Calculated properties

At the r2SCAN level, CdZn$_2$Te$_3$ [P6$_3$mc, hexagonal] shows a C$_{33}$ of 92.24 GPa and a C$_{44}$ of 16.26 GPa.
According to optB88-vdW, Li$_5$NCl$_2$ [R-3m, rhombohedral] (uniaxial strain ∥ [1-100]: +1.5%) has a theoretical E$_g$ of 2.08 eV.
According to HSE06@PBE, GePb$_2$O$_6$ [C222, orthorhombic] has a theoretical lowest direct bandgap of 2.225 eV.
According to revPBE+D3(BJ), Ga$_3$InN$_4$ [Cm, monoclinic] (remark: doubtful: it includes the strain energy of another functional's geometry) has an E$_f$ of -0.36 eV per atom.
At the PBE+D3(BJ) level, 1T-PtSe2 [P-3m1] shows a mean atomic volume of 19.8 Å³ per atom. Experiment gives PtSe2 (P-3m1) a volume of 20.18 Å³/atom (diffraction).
According to PBEsol, Ti$_3$VO$_8$ [C2/m, monoclinic] (uniaxial strain ∥ [010]: +1.5%) has a longest Ti bond length in the first coordination shell of 1.970 Å and a mean transverse normal strain of -0.504 %.
According to LDA, rock-salt caesium chloride (remark: without LO-TO splitting) has a top zone-centre optical mode of 114 cm-1. Measurements on CsCl (Pm-3m) find a highest zone-centre phonon of 101 cm⁻¹ (film, far-infrared transmission).
At the PBEsol level, elemental bismuth-IV (+1.5% biaxial strain parallel to (100)) (remark: doubtful) shows a strain energy of 3.340 meV/atom.
At the PBEsol level, Zr$_2$HfN$_3$ [P-3m1, trigonal] shows an E$_f$ of -1.92 eV per atom.
At the PET-MAD-S 1.6 (machine-learned potential) level, indium orthovanadate (InVO$_4$) [I4$_1$/a, tetragonal] shows a mean atomic volume of 11.0 Å³ per atom. Experiment gives InVO4 (Cmcm) a volume of 13.53 Å³/atom (diffraction).
According to PBE, CsCl-type AgLa has a mass density of 7.279 g/cm3, an average distance from each atom to its closest neighbor of 3.319 Å, an a of 3.833 Å and an average distance from the La site to its 8 nearest neighbors of 3.319 Å. Experimentally, AgLa (Pm-3m) has a = 3.79 Å (CsCl type).
According to LDA, copper cobalt tin selenide (Cu$_2$CoSnSe$_4$) [Fmm2, orthorhombic] (uniaxial strain ∥ [001]: +3%) has a magnetic moment per atom of 0.00 μ_B/atom.
According to EAM (force field), CoCuAl$_5$ [Cm, monoclinic] (-1% biaxial strain parallel to (010)) has a mean atomic volume of 15.0 Å³ per atom.
According to PBE, IrCuAl$_6$ [P-6m2, hexagonal] (P = 3 GPa) has a mean atomic volume of 15.2 Å³ per atom.
At the PBEsol level, CuPTe2 [R-3m] shows a theoretical E$_g$ of 0.00 eV.
At the HSE06@PBE level, Ba3SrNb2O9 [P-3m1] (+4.5% shear strain between [1-100] and [11-20]) shows a theoretical lowest direct bandgap of 4.831 eV.
According to r²SCAN+rVV10, B1 lanthanum monosulphide has a density of states within about 0.2 eV of the Fermi energy of 0.523 states/eV per atom and a mean Fermi velocity ⟨v$_F$⟩ of 7.567 10⁵ m/s.
According to GFN1-xTB (tight binding), Pb$_3$Se$_2$Te [C2/m, monoclinic] (-1% biaxial strain parallel to (001)) has a strain energy of 1.849 meV/atom and an average in-plane stress (tensile positive) of -1.079 GPa.
At the PW91 level, Li$_5$Cl$_4$Br [I4/mmm, tetragonal] shows a mean atomic volume of 17.8 Å³ per atom.
At the PBE level, zinc-blende GaAs [F-43m] (+1% uniaxial strain along [111]) shows a minimum optical phonon frequency ω$_{min}$ at the Γ point (imaginary modes negative) of 252.2 cm-1.
According to PBE+U, NaFeHfO$_4$ [Pmc2$_1$, orthorhombic] has a magnetic moment per atom of 0.00 μ_B/atom.
At the r²SCAN+D4 level, Cu2AlGaS4 [I-4] shows a mean atomic volume of 18.2 Å³ per atom.
According to PBE, AuSnTeSe [R3m, rhombohedral] (remark: without LO-TO splitting) has a top zone-centre optical mode of 133 cm-1.
According to r²SCAN+rVV10, NaCaLaBr$_6$ [P312, trigonal] has a direction-averaged hole mass m$_h$ (harmonic mean) of 1.259 m_e.
According to PBE+D3(BJ), VSeTe [P3m1, trigonal] has a mean atomic volume of 21.5 Å³ per atom.
At the r2SCAN level, LaPd$_5$ [P6/mmm, hexagonal] shows a density of states within about 0.2 eV of the Fermi energy of 0.795 states/eV per atom.
According to PBEsol, PbCaF4 [R-3m] has a C$_{13}$ of 64.16 GPa, a C$_{33}$ of 121.6 GPa, a C$_{44}$ of 36.55 GPa, a VRH Poisson's ratio of 0.342, a longitudinal sound speed in the polycrystalline material of 4.472 km/s and a v$_t$ (polycrystal) of 2.189 km/s.
At the PET-OMat-S (machine-learned potential) level, MoNiSiGe [Pmm2, orthorhombic] shows a bulk modulus of 167 GPa.
At the PET-OMAD-S (machine-learned potential) level, a 2D form of tungsten(IV) telluride (WTe$_2$) shows an average two-dimensional elastic modulus E$_{2D}$ of 89.75 N/m.
At the SCC-DFTB (tight binding) level, open-framework elemental silicon (Si24) shows a longitudinal sound speed in the polycrystalline material of 8.443 km/s, a v$_t$ (polycrystal) of 4.834 km/s and a Debye temperature derived from elastic moduli of 570.7 K. When Si (Fd-3m) is measured, the longitudinal speed of sound is 8.99 km/s (single crystal), the transverse speed of sound is 5.5 km/s and the Debye temperature is 630 K (approximate, rounded value).
According to CHGNet 0.3.0 (machine-learned potential), HfZrSi2 [P21/m] has a mean atomic volume of 17.4 Å³ per atom.
At the PBEsol level, Al2GaNAs2 [P3m1] shows a theoretical E$_g$ of 0.00 eV.